Simulation summary

BaZnGe, (11-20)-oriented film, approximately 9 Å thick, with Ca on the outermost Ba sites by optB88-vdW -> ionization potential 3.62 eV
rhombohedral Pt<sub>2</sub>AgCu<sub>4</sub> (R3m, rhombohedral), (11-20) facet, 4.0 Å thin film by PET-MAD-S 1.6 (machine-learned potential) -> surface energy σ 1.81 J/m²
tetragonal RuCo<sub>4</sub>In<sub>2</sub>Ga (I4mm, tetragonal) by BEEF-vdW (remark: doubtful: it includes the strain energy of another functional's geometry) -> ΔH<sub>mix</sub> relative to RuCo<sub>4</sub>Ga<sub>3</sub> (P4/mmm) and RuCo<sub>4</sub>In<sub>3</sub> (P4/mmm) 37.27 meV atom⁻¹
rhombohedral InSe, lithium at the indium position (site 1 of 2), x_Li = 12.5% by PBEsol+D3 -> calculated largest spacing between adjacent energy levels near the Fermi level 0.292 eV, calculated gap between the highest occupied and lowest unoccupied levels 0.292 eV [experiment: undoped InSe (R3m): band gap = 1.22 eV (modulated reflectance at room temperature)]